Computed values

Calculations on Ag6SnZn (Pmm2) (at 2.5 GPa) with r2SCAN yield a density of states N(E) averaged over approximately E_F ± 0.2 eV of 0.316 states/eV per atom. With PBEsol, we obtain for Ag5Ba (P6/mmm) (in the unit cell of BaSn5) a mean nearest-neighbour (NN) spacing of 2.942 Å and an Ag-site bond distance averaged over the first neighbor shell of 3.169 Å. With PBE, we obtain for α-lithium metaaluminate (biaxially strained by +1.2% in the (0001) plane) a low-frequency dielectric constant of 13.8. With PBE, we obtain for AlMgO4Sc (R3m) (+1.5% (0001) biaxial strain, out-of-plane dimension fixed) (remark: without LO-TO splitting) an ω_max(Γ) of 686 cm-1. Experimentally, unstrained AlMgO4Sc (alloy, R-3m) has a highest zone-centre phonon of 840 cm⁻¹ (polarised Raman scattering). Calculations on Al2Ga5N7 (R-3m) with PBE yield an electron band mass of 0.28 mₑ. With PET-OMAD-S+D3(BJ) (machine-learned potential), we obtain for Hg3MgSe8Sn2 (C2) a softest optical mode frequency at q = 0 (negative if unstable) of 26.92 cm-1. With PBE, we obtain for NiSiTa (F-43m) (remark: without LO-TO splitting) an ω_max(Γ) of 297 cm-1. With PBEsol, we obtain for AuCu3Sn4 (P2/m) (remark: doubtful: the k-mesh, or the interpolation on it, may be too coarse) a density of states N(E) averaged over approximately E_F ± 0.2 eV of 0.323 states/eV per atom.